Sr2GdCu3O7 (space group Pmmm)
functional: r2SCAN+U
net magnetization: 0.0 Bohr magnetons per atom

K2MgSiTe4 (space group I-42m)
functional: G0W0@r2SCAN
G0W0 onset of fast impact ionisation for electrons: 7.7 eV
calculated G0W0 band gap used for the impact ionization rates: 2.82 eV
fast impact ionisation onset E_onset for holes (G₀W₀): 6.2 eV
G0W0 quasiparticle lifetime of electrons 15 eV above the conduction band minimum: 0.60 fs

RbBa2P5O15 (space group Pc)
functional: r2SCAN+rVV10
volume: 15 Å3/atom
experiment: volume = 14.94 Å³/atom (173 K, diffraction)

Ta2Cr2C3 (space group R-3m)
functional: r2SCAN, for the best-conducting or the mean polarisation
remark: above a zero of ε1 at 0.19 eV that is too damped to count
energy of the first plasmon for the polarisation of highest conductivity or averaged over polarisations: 11.75 eV

ordered CaHg0.5Zn0.5Se2 (space group I-42m)
functional: r2SCAN+rVV10
net magnetization: 0.0 Bohr magnetons per atom

ScIrGe (space group Pnma)
functional: r2SCAN, for the best-conducting or the mean polarisation
remark: above a zero of ε1 at 0.35 eV that is too damped to count
energy of the first plasmon for the polarisation of highest conductivity or averaged over polarisations: 19.67 eV

Ta5Ge3 (space group I4/mcm)
functional: r2SCAN
intermediate-to-maximum principal plasma frequency ratio: 1
solar absorptance αs (flat surface): 44 %
T_vis (daylight, 10 nm thick film): 25 %
localized surface plasmon resonance quality factor −ε1/ε2 at 250 nm: 0.00
reflectance R at λ = 250 nm: 46 %
ΔR between polarizations at 250 nm: 0 points

Hf4O (space group Cmce)
functional: r2SCAN
volume: 18 Å3/atom

CsCr2Se4 (space group P2/m), u: 7.5, double counting: fixed, bands: r2scan, kelvin: 600
functional: r2SCAN+DMFT at 600 K with U = 7.5 eV and a fixed double counting, paramagnetic, with an assumed rate for phonons
DMFT-calculated dc resistivity in the PM phase at 600 K: 320 μΩ·cm

Zn3Al2Te6 (space group R3), gap: HSE06, wavelength: 560, height: 112
functional: r2SCAN with the gap of HSE06, with independent particles
n_max at 560 nm: 3.01

Fe2Al3 (space group I4/mmm)
functional: Meep, on r2SCAN
extinction ratio of the wire-grid polariser at a wavelength of 365 nm: 33.0 dB
wire-grid transmission for the passed polarisation at 365 nm: 64 %

Lu2HgO4 (space group C2/m)
functional: HSE06
calculated band gap Eg: 3.5 eV

Li6WO6 (space group R-3), NSP calculation
functional: r2SCAN
calculated band gap Eg: 3.9 eV

SrTb2O4 (space group Pnma), (302) facet
functional: r2SCAN
surface energy σ: 1.2 J m-2

Y3CBi (space group Cmcm)
functional: r2SCAN
remark: the magnetic order is undecided
net magnetization: 0.1 Bohr magnetons per atom

PdZrF6 (space group R-3)
functional: r2SCANh
net magnetization: 0.0 Bohr magnetons per atom

HfS2Cl2 (space group C2/m)
functional: HSE06
calculated band gap Eg: 2.6 eV

Ag2CrO2 (space group P-3m1)
functional: Boltzmann equation in r2SCAN+U
remark: without scattering by electrons or spins; metallic, and in good metals electrons carry most of the heat; the lattice part leaves out scattering by electrons, so may be too high
r2SCAN+U Boltzmann-transport phonon thermal conductivity anisotropy factor (highest/lowest direction) at room temperature: 5.80
κ_lat along the lowest-conductivity axis (T = 300 K, BTE, r²SCAN+U): 3.70 W m-1 K-1
mean phonon thermal conductivity κph at room temperature calculated using r2SCAN with a Hubbard U correction: 15.51 W m-1 K-1

Pd8GaGe2 (space group C2/m)
functional: r2SCAN
modulus of rigidity (G): 31 GPa
Young's modulus (Y): 88 GPa

Li2ZnSiSe4 (space group I-42m)
functional: G0W0@r2SCAN
G0W0 onset of fast impact ionisation for electrons: 8.04 eV
calculated G0W0 band gap used for the impact ionization rates: 3.60 eV
fast impact ionisation onset E_onset for holes (G₀W₀): 7.1 eV
G0W0 quasiparticle lifetime of electrons 15 eV above the conduction band minimum: 0.76 fs

LaMg8Al4 (space group I4/mmm), (001) facet
functional: r2SCAN
surface energy σ: 0.8 J m-2

Cr4SiSe8 (space group F-43m)
functional: r2SCAN
volume: 22 Å3/atom

ScHf2Sn (space group Cmcm), element: Sc
functional: PBEsol, harmonic
one-dimensional root mean square displacement of scandium atoms at 298 K (PBEsol): 0.09 angstrom

Zr6CN5 (space group C2/m)
functional: r2SCAN
ρ_calc: 7.12 g/cc
energy relative to the most stable decomposition products: 1 meV atom⁻¹
cohesive energy: 7.29 eV per atom
total density of states (TDOS) at EF: 0.27 per eV per atom

Cu2CdSiSe2S2 (space group C2)
functional: HSE06
calculated smallest valence-to-conduction band separation at the same k-point: 1.89 eV
calculated SOC-corrected band gap: 1.86 eV
ρ_calc: 4.84 g/cc
energy relative to the most stable decomposition products: 7 meV atom⁻¹

SmAgO2 (space group R-3m)
functional: HSEsol, of the electrons alone, at long wavelengths
optical birefringence: 0.072
optical refractive index: 2.072

Li2PdGe (space group F-43m), wavelength: 633, thickness: 10
functional: PBEsol
ΔR between polarizations at 633 nm: 0 points
color coordinate difference a* − b*: -52.9

KU2P3O14 (space group Pbcn)
functional: r2SCAN
net magnetization: 0.0 Bohr magnetons per atom

Mg3MoN4 (space group Pmn21), temperature: 300, grain: 20, mass of: Mg, mass: 65.4
functional: Boltzmann equation in r2SCAN, with Mg's mass set to 65.4
mean LTC at room temperature and 20 nm grain size from BTE calculations with the r2SCAN meta-GGA after changing one element's atomic mass: 6.34 W m-1 K-1

Sr6BiAl(BO3)6 (space group R-3)
functional: r2SCAN with the gap of HSE06, with independent particles
extinction coefficient κ of the film at a wavelength of 365 nm: 0.00
Re(ñ) of the film at 365 nm: 1.85

MgZrBi (space group P4/nmm)
functional: r2SCAN+rVV10
ρ_calc: 7.44 g/cc
energy relative to the most stable decomposition products: -87 meV atom⁻¹
cohesive energy: 3.90 eV per atom
total density of states (TDOS) at EF: 0.23 per eV per atom

Sr3Al2O6 (space group I4/mmm), (001) facet
functional: r2SCAN
surface energy σ: 0.7 J m-2